Calculated properties

When cubic AlCo3F12 [Im-3m] is calculated with r2SCAN, the net magnetic moment is 0.75 μB per atom. We ran PW91 on tetragonal NiFe2 [I4/mmm] and found that its net magnetic moment is 1.80 μB per atom. We ran rev-vdW-DF2 on Fe3Ni3Se8 [C2/m] (-4.5% biaxial strain in the (001) plane) and found that its net magnetic moment is 0.06 μB per atom. We ran BLYP on tetragonal Cd3Mn [P4/mmm] (+2.25% shear strain between [100] and [001]) and found that its net magnetic moment is 0.00 μB per atom. When rhombohedral NiFe [R-3m] is calculated with LDA, the net magnetic moment is 1.61 μB per atom. Experiment gives Fe0.5Ni0.5 (alloy, Fm-3m) a saturation moment per atom of 1.65 μB (magnetisation). We ran r2SCAN on cubic Al3TiCo4 [Im-3m] and found that its net magnetic moment is 0.12 μB per atom. When trigonal Co8MoNbTa2 [P3m1] (-1.6% uniaxial strain along [0001]) is calculated with PBE, the net magnetic moment is 0.46 μB per atom. We ran TPSS on tetragonal AlSnCoRu [P4mm] (on the lattice of RuCoGaAl) and found that its net magnetic moment is 0.09 μB per atom. We ran PBEsol on rhombohedral CoRu3Mo3 [R3m] (-1.5% biaxial strain in the (0001) plane) and found that its net magnetic moment is 0.09 μB per atom. When cubic TiCsF3 [Pm-3m] is calculated with PBEsol, the net magnetic moment is 0.40 μB per atom. When orthorhombic NiCr3B2C [Cmcm] is calculated with PBE, the net magnetic moment is 0.00 μB per atom. When monoclinic MnCsAs2Te7 [C2] is calculated with BLYP, the net magnetic moment is 0.24 μB per atom. When tetragonal Gd2O2Se [I4/mmm] (on the lattice of Gd2O2Te) is calculated with r2SCAN, the net magnetic moment is 2.80 μB per atom. When tetragonal RuTiSr2O6 [P4/mmm] is calculated with r2SCAN, the net magnetic moment is 0.20 μB per atom. When C14 Laves phase Fe2Nb [P63/mmc] (+2% biaxial strain in the (0001) plane, other dimensions held) is calculated with RPBE, the net magnetic moment is 1.07 μB per atom. When hexagonal In2EuAs2 [P63/mmc] (-1% uniaxial strain along [1-100]) is calculated with PBEsol, the net magnetic moment is 1.40 μB per atom. As measured, unstrained In2EuAs2 (P63/mmc) has a saturation moment per atom of 1.38 μB (single crystal, in a saturating field, 2 K, magnetization isotherm). When monoclinic TiCrCN [Cm] is calculated with HSE06, the net magnetic moment is 0.00 μB per atom. We ran vdW-DF-C09 on tetragonal Pd2PtFe9 [P4/mmm] and found that its net magnetic moment is 2.08 μB per atom. When orthorhombic NbTa2VSe8 [Pmmm] is calculated with PBE+U, the net magnetic moment is 0.18 μB per atom. When tetragonal MoCrC2 [P4/mmm] is calculated with LDA, the net magnetic moment is 0.39 μB per atom. We ran PBE+U on monoclinic Co2Ag2TeO6 [C2/m] and found that its net magnetic moment is 0.00 μB per atom. We ran PBE on cubic Co16Cr6Ge7 [Fm-3m] and found that its net magnetic moment is 0.85 μB per atom. When hexagonal MnK6Se4 [P63mc] (spins alternating (0001) planes) is calculated with r²SCAN0, the net magnetic moment is 0.00 μB per atom. We ran PBEsol on orthorhombic AlNiPtCo [Pmmm] and found that its net magnetic moment is 0.42 μB per atom. When FePt2Ni [P4/mmm] (+2.25% shear strain between [100] and [001]) is calculated with PBE, the net magnetic moment is 1.19 μB per atom. We ran r2SCAN on tetragonal FeCu2F6 [P42/mnm] and found that its net magnetic moment is 0.67 μB per atom. When orthorhombic Co5Pd4Fe2Mn [Pmm2] is calculated with TPSS, the net magnetic moment is 1.59 μB per atom. When B1 CrN is calculated with r2SCAN (remark: not the ground state), the net magnetic moment is 1.47 μB per atom. We ran PBEsol on cubic Cr4NiMgO8 [F-43m] (+2.4% biaxial strain in the (111) plane) (remark: doubtful: a reported test of magnetic order or of stability may not show what is said of it) and found that its net magnetic moment is 0.93 μB per atom. We ran r2SCAN on La2Mn3Ir3Ge4 [P2/m] (-0.75% biaxial strain in the (001) plane) and found that its net magnetic moment is 0.66 μB per atom. We ran PBE+U on cubic Al2Ru3Eu5 [I213] and found that its net magnetic moment is 3.50 μB per atom. When monoclinic MnBr2 [C2/m] (-0.8% biaxial strain in the (001) plane) is calculated with r²SCAN+rVV10, the net magnetic moment is 0.00 μB per atom.